DFT results

AuO<sub>2</sub>F<sub>6</sub> (P-1, #2), 2 GPa | rev-vdW-DF2 | volume per atom: 12.1 A^3/atom [measured: AuO2F6 (P-1) at ambient pressure: volume = 13.27 Å³/atom (diffraction)]